Simulation summary

r2SCAN, from the elastic constants gives Mg16TeS15 (I-43m) a longitudinal sound speed of a polycrystal of 6.19 km/s, a shear sound speed of a polycrystal of 3.04 km/s and a Debye temperature from the elastic constants of 351 K.

r2SCAN+rVV10, from the elastic constants gives cubic PtGeTe (P2<sub>1</sub>3) a longitudinal sound speed of a polycrystal of 4.63 km/s, a shear sound speed of a polycrystal of 2.68 km/s and a Debye temperature from the elastic constants of 322 K.

r2SCAN+rVV10, from the elastic constants predicts that Hg3Te2Se (Imm2) has a longitudinal sound speed of a polycrystal of 2.83 km/s, a shear sound speed of a polycrystal of 1.28 km/s and a Debye temperature from the elastic constants of 132 K.

r2SCAN, from the elastic constants gives CrGe2 (P6222) a longitudinal sound speed of a polycrystal of 4.48 km/s, a shear sound speed of a polycrystal of 2.85 km/s and a Debye temperature from the elastic constants of 375 K.

r2SCAN, from the elastic constants predicts that tetragonal Ba<sub>24</sub>TiSi<sub>7</sub>O<sub>40</sub> (I-4m2) has a longitudinal sound speed of a polycrystal of 4.87 km/s, a shear sound speed of a polycrystal of 2.64 km/s and a Debye temperature from the elastic constants of 341 K.

r2SCAN+rVV10, from the elastic constants predicts that chalcopyrite copper indium telluride has a longitudinal sound speed of a polycrystal of 3.66 km/s, a shear sound speed of a polycrystal of 1.89 km/s and a Debye temperature from the elastic constants of 201 K. In the lab, it shows a longitudinal speed of sound of 3.52 km/s (at room temperature, by ultrasonic pulse-echo, on a polycrystal), a transverse speed of sound of 1.85 km/s (at room temperature, by ultrasonic pulse-echo, on a polycrystal) and a Debye temperature of 195 K (chalcopyrite).

r2SCAN+U, from the elastic constants predicts that orthorhombic Ba<sub>16</sub>Sc<sub>7</sub>TiMo<sub>8</sub>O<sub>48</sub> (Fmm2) has a longitudinal sound speed of a polycrystal of 6.72 km/s, a shear sound speed of a polycrystal of 3.88 km/s and a Debye temperature from the elastic constants of 536 K.

r2SCAN+rVV10, from the elastic constants gives MgHgO2 (R-3m) a longitudinal sound speed of a polycrystal of 4.27 km/s, a shear sound speed of a polycrystal of 1.82 km/s and a Debye temperature from the elastic constants of 158 K.

r2SCAN+rVV10, from the elastic constants predicts that KN₂P (I4̄2d, #122) has a longitudinal sound speed of a polycrystal of 8.35 km/s, a shear sound speed of a polycrystal of 4.23 km/s and a Debye temperature from the elastic constants of 597 K.

r2SCAN, from the elastic constants gives orthorhombic LaCoAl<sub>4</sub> (Pmma) a longitudinal sound speed of a polycrystal of 6.15 km/s, a shear sound speed of a polycrystal of 3.74 km/s and a Debye temperature from the elastic constants of 465 K.

r2SCAN, from the elastic constants gives monoclinic Ag<sub>8</sub>Bi<sub>7</sub>MoF<sub>32</sub> (C2/m) a longitudinal sound speed of a polycrystal of 3.85 km/s, a shear sound speed of a polycrystal of 1.86 km/s and a Debye temperature from the elastic constants of 249 K.

r2SCAN, from the elastic constants predicts that Nb2CuAl3 (R-3m) has a longitudinal sound speed of a polycrystal of 7.39 km/s, a shear sound speed of a polycrystal of 4.57 km/s and a Debye temperature from the elastic constants of 607 K.

r2SCAN+rVV10, from the elastic constants predicts that cubic ordered AlSb<sub>0.25</sub>As<sub>0.75</sub> (P-43m) has a longitudinal sound speed of a polycrystal of 5.68 km/s, a shear sound speed of a polycrystal of 3.23 km/s and a Debye temperature from the elastic constants of 367 K.

r2SCAN+rVV10, from the elastic constants gives Sr2AuBi (Fm-3m) a longitudinal sound speed of a polycrystal of 3.03 km/s, a shear sound speed of a polycrystal of 1.73 km/s and a Debye temperature from the elastic constants of 180 K.

r2SCAN, from the elastic constants gives tetragonal Li<sub>2</sub>SrP<sub>2</sub> (I4/mmm) a longitudinal sound speed of a polycrystal of 6.18 km/s, a shear sound speed of a polycrystal of 3.96 km/s and a Debye temperature from the elastic constants of 488 K.

r2SCAN, from the elastic constants gives MoSi2-type HfPd<sub>2</sub> a longitudinal sound speed of a polycrystal of 4.24 km/s, a shear sound speed of a polycrystal of 1.85 km/s and a Debye temperature from the elastic constants of 239 K.

r2SCAN, from the elastic constants predicts that CsCl-type GdCd has a longitudinal sound speed of a polycrystal of 3.29 km/s, a shear sound speed of a polycrystal of 1.73 km/s and a Debye temperature from the elastic constants of 188 K.

r2SCAN, from the elastic constants predicts that triclinic Pb<sub>8</sub>Ge<sub>7</sub>VF<sub>48</sub> (P-1) has a longitudinal sound speed of a polycrystal of 2.55 km/s, a shear sound speed of a polycrystal of 1.54 km/s and a Debye temperature from the elastic constants of 187 K.

r2SCAN, from the elastic constants gives YTi7Nb8C16 (P-1) a longitudinal sound speed of a polycrystal of 9.18 km/s, a shear sound speed of a polycrystal of 5.59 km/s and a Debye temperature from the elastic constants of 826 K.

r2SCAN+rVV10, from the elastic constants predicts that monoclinic magnesium indium sulfide (C2/m) has a longitudinal sound speed of a polycrystal of 4.96 km/s, a shear sound speed of a polycrystal of 2.90 km/s and a Debye temperature from the elastic constants of 344 K.

r2SCAN, from the elastic constants gives Ti5Si3 (P63/mcm) a longitudinal sound speed of a polycrystal of 8.06 km/s, a shear sound speed of a polycrystal of 4.84 km/s and a Debye temperature from the elastic constants of 641 K. Experiment gives it a Debye temperature of 506 K.

r2SCAN+rVV10, from the elastic constants gives monoclinic Sr<sub>2</sub>Hf<sub>3</sub>O<sub>8</sub> (C2/m) a longitudinal sound speed of a polycrystal of 5.16 km/s, a shear sound speed of a polycrystal of 2.68 km/s and a Debye temperature from the elastic constants of 357 K.

r2SCAN, from the elastic constants gives triclinic ordered TiGe<sub>0.125</sub>Si<sub>0.875</sub> (P-1) a longitudinal sound speed of a polycrystal of 7.96 km/s, a shear sound speed of a polycrystal of 4.73 km/s and a Debye temperature from the elastic constants of 630 K.

r2SCAN+rVV10, from the elastic constants gives monoclinic SrAg<sub>3</sub>As<sub>2</sub> (C2/m) a longitudinal sound speed of a polycrystal of 3.77 km/s, a shear sound speed of a polycrystal of 1.87 km/s and a Debye temperature from the elastic constants of 225 K.